DFT results

compound & symmetry & observed & method & V/N [Å³ per atom] \\
\hline
defect chalcopyrite HgGa$_{2}$Se$_{4}$ & I$\bar{4}$ & - & DFT-r2SCAN & 26.1 \\
orthorhombic BeSiN$_{2}$ & - & volume 8.36 Å³/atom (diffraction) & r2SCAN+D4 & 8.3 \\
B1 LaTe & - & volume 33.11 Å³/atom (diffraction) & DFT (LDA) & 31.9 \\
Ba2ZnWO6 & Fm-3m & volume 13.37 Å³/atom (diffraction) & RPBE & 14.2 \\
corundum-type Mg$_{4}$Ta$_{2}$O$_{9}$ & P$\bar{3}$c1 & volume 10.82 Å³/atom (diffraction) & DFT-PBEsol & 10.8 \\
Ba2YGaTe5 & Cmc21 & volume 34.73 Å³/atom (153 K, diffraction) & DFT-PBE & 36.5 \\
fcc Al & - & volume 16.41 Å³/atom (diffraction) & rVV10 & 16.4 \\
Ruddlesden–Popper Sr$_{3}$Ti$_{2}$O$_{7}$ & - & volume 12.92 Å³/atom (diffraction) & DFT-r2SCAN & 12.9 \\
YVO$_{4}$ & I4$_{1}$/amd & volume 13.28 Å³/atom (diffraction) & PBE+D3 & 13.3 \\
Ga$_{4}$SnSe$_{7}$ & Pc & volume 26.25 Å³/atom (293 K, diffraction) & DFT-HSE06 & 27.5 \\
α-NaVO$_{3}$ & - & NaVO3 (Cc): volume 13.74 Å³/atom (diffraction) & RPBE & 15.9 \\
Ba(N3)2 & P21/m & - & HSE06+D3 & 15.9 \\
α-Ta$_{5}$Si$_{3}$ & I4/mcm & volume 15.44 Å³/atom (diffraction) & rVV10 & 16.2 \\
BaGa$_{4}$Se$_{7}$ & Pc & volume 26.01 Å³/atom (93 K, diffraction) & optB86b-vdW & 26.5 \\
Ta$_{4}$AlC$_{3}$ & P6$_{3}$/mmc & volume 12.64 Å³/atom (293 K, diffraction) & rVV10 & 13.1 \\
Cs$_{2}$Cd$_{3}$Te$_{4}$ & Ibam & volume 37.08 Å³/atom (diffraction) & revTPSS & 38.8 \\